Ag6TeO8 (R-3, No. 148), neutral H in an interstitial position (H_{i}), pure-element reservoirs, 30-atom supercell by PET-OMAD-S (machine-learned potential) => formation energy E_f -0.47 eV
barium metaniobate (Pbam, No. 55), Pb replacing Nb (PbNb), 12.5% Pb doping by DFT-HSE06 (remark: doubtful: a missing or small moment may come from starting with too little spin, or none) => calculated max. energy gap near EF 3.958 eV, calculated energy gap between occupied and unoccupied states 0.000 eV [measured: undoped BaNb2O6 (C2221): band gap 3.84 eV (powder, diffuse reflectance)]